{"formula": "C4H16Cl6N2Pt", "sg": "Immm, #71", "xc": "rVV10", "volume [Å³ per atom]": 13.2}
{"formula": "Mg2Co2CuO5", "sg": "Amm2", "xc": "DFT (PBEsol)", "remark": "doubtful: it relaxed to a cell whose proportions differ from the given one's by over 8%", "volume [Å³ per atom]": 9.8}
{"formula": "Mg1 Sc1 Zr1", "sg": "I4mm, #107", "xc": "DFT-LDA", "volume [Å³ per atom]": 21.8}
{"formula": "CuAlS2", "sg": "P-4m2", "xc": "WC", "volume [Å³ per atom]": 18.3, "observed": "CuAlS2 (I-42d): volume = 18.57 Å³/atom (diffraction)"}
{"formula": "C2 Si1 Ti1", "sg": "R3m, #160", "xc": "r2SCAN+rVV10", "volume [Å³ per atom]": 10.8}
{"formula": "Cu4 Ga1 In1 Zr10", "sg": "Cmmm, #65", "xc": "r2SCAN meta-GGA", "volume [Å³ per atom]": 19.3}
{"formula": "Au3 In2 Ni4", "sg": "C2/m, #12", "xc": "PET-OMAD-S (machine-learned potential)", "volume [Å³ per atom]": 14.5}
{"formula": "Ag1 Ba2 Cu1 Sb2", "sg": "P-6m2, #187", "xc": "r2SCAN meta-GGA", "volume [Å³ per atom]": 30.7}
{"formula": "C1 O2", "sg": "P42/mnm, #136", "case": "started as P41212", "xc": "r2SCAN+D4", "volume [Å³ per atom]": 14.0, "observed": "C1 O2 (Pa-3): volume = 14.82 Å³/atom (150 K, diffraction)"}
{"formula": "Mg1 Nb2 Pt9", "sg": "P4/mmm, #123", "xc": "HISS", "volume [Å³ per atom]": 15.3}
{"formula": "Cs2 F6 Rb1 Sb1", "sg": "I4/m, #87", "xc": "PET-OMat-S (machine-learned potential)", "volume [Å³ per atom]": 23.6}
{"formula": "Ge10Sn3SiC2", "sg": "Cm", "xc": "SevenNet-l3i5 (machine-learned potential)", "volume [Å³ per atom]": 22.4}
{"formula": "Ag5 In4 Ni1", "sg": "C2/m, #12", "case": "+1.2% biaxial strain in the (001) plane", "xc": "HSEsol", "volume [Å³ per atom]": 20.2}
{"formula": "Au1 Ni4 Ru1 Si6", "sg": "Pmm2, #25", "xc": "HISS+SOC", "volume [Å³ per atom]": 12.2}
{"formula": "As1 Hf2 Mg2 Sb1", "sg": "Cmcm, #63", "xc": "PET-OMat-S (machine-learned potential)", "volume [Å³ per atom]": 21.9}
{"formula": "O2 Si1", "sg": "Fd-3m, #227", "xc": "Tersoff (force field)", "volume [Å³ per atom]": 18.2, "observed": "volume = 15.04 Å³/atom (diffraction)"}
{"formula": "C1 Ga1 Nb1 Zr1", "sg": "P-6m2, #187", "xc": "PET-OMat-S (machine-learned potential)", "volume [Å³ per atom]": 15.8}
{"formula": "ordered YAs0.5Sb0.5", "sg": "R-3m, #166", "xc": "DFT (PBEsol)", "volume [Å³ per atom]": 26.1}
{"formula": "In1 Ni1 Y1", "sg": "C2/m, #12", "xc": "DFT (PBEsol)", "volume [Å³ per atom]": 20.1}
{"formula": "Ni3 Pt1 V6", "sg": "Amm2, #38", "xc": "r2SCAN meta-GGA", "volume [Å³ per atom]": 12.5}
{"formula": "Ag1 Br1 O1 Pb1", "sg": "P4/nmm, #129", "case": "at 1 GPa", "xc": "rVV10", "volume [Å³ per atom]": 25.7}
{"formula": "N2 Sr3", "sg": "C2/m, #12", "case": "+1.5% uniaxial strain along [100]", "xc": "PET-OMat-S (machine-learned potential)", "remark": "doubtful: it relaxed to a cell whose proportions differ from the given one's by over 8%", "volume [Å³ per atom]": 23.1}
{"formula": "Ag1 Al1 Cu1 Pt1", "sg": "Pmmm, #47", "case": "+0.8% biaxial strain in the (001) plane", "xc": "DFT (PBEsol)", "volume [Å³ per atom]": 14.3}
{"formula": "Ni2Cu3", "sg": "Immm", "xc": "HISS", "remark": "doubtful: the cell isn't fully relaxed", "volume [Å³ per atom]": 12.1}